DFT results

- C15 Laves phase BaPd2 (Fd-3m), (311) surface: r2SCAN meta-GGA surface energy 0.9 J/m^2
- CaMg3Al8 (P3m1), (0001) surface: r2SCAN meta-GGA (remark: on the Mg side of (0001), O next to Mg, H to Al) energy barrier for dissociating gaseous H$_2$O on the surface (r²SCAN) 0.03 eV, activation barrier E$_a$ for H$_2$O(ads) dissociation calculated with the r2SCAN functional 0.81 eV, transition-state (TS) energy for H$_2$O splitting at the r2SCAN level 0.03 eV
- ZnHf$_5$Sb$_3$ (P6$_3$/mcm, No. 193): r2SCAN meta-GGA crystal elongation from the Wulff construction 1.19, Wulff shape flatness 1, Wulff area fraction of the main facet family 55 %, ⟨γ⟩_Wulff 1.318 J/m^2, E$_{form}$ (5 nm NP) -0.351 eV atom⁻¹, Wulff shape sphericity Ψ 0.93
- Sr$_3$B$_2$S$_6$ (C2/c, No. 15): r²SCAN+rVV10 crystal density 3.13 g/cm³, energy above the convex hull of competing phases -11 meV/atom, E$_{coh}$ 4.96 eV atom⁻¹
- InNi$_2$BiO$_6$ (R3, No. 146): r²SCAN+rVV10 crystal density 7.87 g/cm³, energy above the convex hull of competing phases 47 meV/atom, E$_{coh}$ 4.54 eV atom⁻¹, DOS(E$_F$) 0.03 per eV per atom
- Ruddlesden–Popper Zr$_2$Ba$_3$O$_7$, start: r²SCAN: G₀W₀@r²SCAN smallest direct energy gap from single-shot GW with r²SCAN orbitals and eigenvalues 5.41 eV, offset of the smallest direct gap above the band gap in G0W0 starting from r2SCAN 0.21 eV
- Mg8Sn8Sb15P (C2): r2SCAN meta-GGA Debye average elastic wave velocity (v$_m$) 2.25 km s⁻¹, longitudinal sound velocity along the fastest direction 4.05 km s⁻¹, speed of the slowest acoustic mode in its slowest direction 1.62 km s⁻¹, polycrystalline acoustic impedance 17.4 MRayl, minimum lattice thermal conductivity at room temperature (Cahill model) 0.40 W/m-K
- CuIrLa (Pnma, No. 62): r2SCAN meta-GGA elastic shear modulus 27 GPa, Young modulus 74 GPa
- B2 CaCd (Pm-3m): r2SCAN meta-GGA enthalpy of formation -0.4 eV atom⁻¹
- D019 AlTi$_3$: r²SCAN+rVV10 K$_0$ 123 GPa; vs observed: bulk modulus 113 GPa
- ScAsTe (Pnma, No. 62): the study of doping limits (r²SCAN+rVV10, against HSE06's band edges) CBM energy minus n-type Fermi-level pinning energy 0.054 eV, VBM-referenced Fermi energy at the hole-doping limit -0.79 eV
- BeLiN (P2$_1$/c, No. 14): r²SCAN+rVV10 crystal density 1.99 g/cm³, energy above the convex hull of competing phases 6 meV/atom, E$_{coh}$ 4.46 eV atom⁻¹
- post-perovskite Fe2O3 (Cmcm): r²SCAN+U+rVV10 volume 9 Å^3/atom; vs observed: Fe2O3 (R-3c): volume 10.06 Å³/atom (diffraction)
- K6OTe2 (P-3m1): r²SCAN+rVV10 crystal density 2.93 g/cm³, energy above the convex hull of competing phases -31 meV/atom, E$_{coh}$ 2.73 eV atom⁻¹
- AgAsO$_3$ (11-20) surface (R-3, No. 148): r2SCAN meta-GGA surface energy 0.5 J/m^2
- YMg2Ga4 (C2/c): r2SCAN meta-GGA elastic shear modulus 34 GPa, Young modulus 86 GPa
- pyrochlore-type Zr$_2$La$_2$O$_7$: HSE06 hybrid DFT enthalpy of formation -3.7 eV atom⁻¹; vs observed: formation enthalpy -4102 kJ/mol (powder, 298 K, high-temperature oxide melt drop solution calorimetry)
- WTi$_{12}$Zr$_3$Ba$_{16}$O$_{48}$ (R3m, No. 160): r2SCAN meta-GGA elastic shear modulus 86 GPa, Young modulus 213 GPa
- CaPb3Te4 (Cmmm): HSE06 with spin-orbit coupling calculated bandgap energy 0.3 eV
- VCa$_{16}$Si$_7$O$_{32}$ (P1, No. 1): r2SCAN meta-GGA K$_0$ 108 GPa
- Au$_3$AcSi (I4mm, No. 107): r2SCAN meta-GGA enthalpy of formation -0.7 eV atom⁻¹
- Zn$_4$Ti (R-3m, No. 166): r²SCAN+rVV10 volume 14 Å^3/atom
- pyrochlore Nd$_2$Ce$_2$O$_7$: HSE06 hybrid DFT enthalpy of formation -3.4 eV atom⁻¹
- LiSiF5 (C2/c): r²SCAN+rVV10 elastic shear modulus 10 GPa, Young modulus 28 GPa